Simulation summary

compound & symmetry & functional & remark & formation energy [eV/atom] & measured \\
\hline
Mo3Ni & Pm-3m, no. 221 & PBEsol & - & 0.1 & - \\
NaPCO & R3m, no. 160 & PBEsol & - & -0.5 & - \\
zircon-type scandium arsenate & - & PBE & - & -2.2 & - \\
Mn2B & I4/mcm & PBEsol & - & -0.5 & formation enthalpy -91.6 kJ/mol (tetragonal, 298 K) \\
D022 vanadium trialuminide & - & PW91 & - & -0.3 & formation enthalpy -111 kJ/mol (at 298 K, by calorimetry) \\
Y4P3S & Pm-3m & LDA & - & -1.9 & - \\
TaGaN2 & P3m1, no. 156 & MACE-MPA-0 (machine-learned potential) & - & -0.5 & - \\
LiCdPS4 & I-4 & r2SCAN+D4 & doubtful: it includes the strain energy of another functional's geometry & -0.8 & - \\
Ru2RhNi & P3m1 & PBE & - & 0.0 & - \\
rock-salt InN & Fm-3m & LDA & - & -0.2 & InN (P63mc): formation enthalpy -4.8 kcal/mol (298 K) \\
MgPb2S2Se & I4/mmm & PBE & - & -0.8 & - \\
TiMoN & I41md & r²SCAN & - & -0.9 & - \\
Ga3N2P & P3m1 & PBEsol & - & -0.3 & - \\
InAlN2 & P3m1 & PBE & - & -0.5 & - \\
HfZrN2 & P4/nmm, no. 129 & SevenNet-0 (machine-learned potential) & - & -1.7 & - \\
Ca3GeAs & Pm-3m, no. 221 & PBE & - & -0.5 & - \\
BaGaGeH & P3m1, no. 156 & PET-MAD-S 1.6 (machine-learned potential) & - & -0.6 & - \\
KSnSb & P6_3mc, no. 186 & rev-vdW-DF2 & - & -0.4 & - \\
HfZrCO & P4/mmm, no. 123 & SevenNet-0 (machine-learned potential) & - & -1.7 & - \\
TiAgCuW & P4mm & PBEsol & - & 0.1 & - \\
NbIrCo2 & P4/mmm & r²SCAN & doubtful: it includes the strain energy of another functional's geometry & -0.2 & - \\
Y3CuAu2 & P-3m1, no. 164 & PBEsol & - & -0.7 & - \\
perovskite KZnF3 & Pm-3m & PBEsol & - & -2.6 & - \\
Ta2CuAl5 & P4/mmm, no. 123 & r²SCAN & - & -0.2 & - \\